Computed values

1. Ba3PdBi2 (space group Pnma): r²SCAN+rVV10 computed direct band gap 0.40 eV, computed band gap with SOC 0.25 eV
2. CaLa2ZrO6 (space group R3): HSE06 computed direct band gap 6.13 eV, computed band gap with SOC 5.96 eV
3. KIn(C2O4)2·4H2O (space group No. 88): r²SCAN+rVV10 computed direct band gap 4.14 eV
4. Ag3AsS4 (space group No. 121): HSE06 computed direct band gap 1.51 eV, computed band gap with SOC 1.48 eV
5. Al3B4O12Pu (space group No. 5): HSE06 computed direct band gap 3.72 eV
6. NpRb2S6Sc2 (space group No. 12): HSE06 computed direct band gap 3.00 eV
7. O15Sr5Ta4 (space group No. 164): GW (G0W0 from r²SCAN) computed direct band gap 5.20 eV, VBM quasiparticle weight Z 0.77, spectral weight of the quasiparticle peak at the CBM 0.82, computed band gap with SOC 5.04 eV, computed smallest direct gap including spin–orbit coupling (SOC) 5.07 eV; vs experimental value: band gap = 4.75 eV (hexagonal, powder), band gap = 4.75 eV (powder)
8. Cd2F9SnTl3 (space group No. 164): HSE06 computed direct band gap 3.18 eV, computed band gap with SOC 2.99 eV, computed smallest direct gap including spin–orbit coupling (SOC) 2.99 eV
9. CsGeP (space group No. 186): HSE06 computed direct band gap 0.99 eV, computed band gap with SOC 0.76 eV
10. AmB4Cr3O12 (space group No. 5): r²SCAN+U computed direct band gap 0.66 eV, computed band gap with SOC 0.41 eV
11. Se4Sn2Zr (space group No. 55): HSE06 computed direct band gap 1.06 eV, computed band gap with SOC 0.99 eV, computed smallest direct gap including spin–orbit coupling (SOC) 1.03 eV
12. Ca3Cl8Ge (space group No. 166): HSE06 computed direct band gap 4.92 eV, computed band gap with SOC 4.64 eV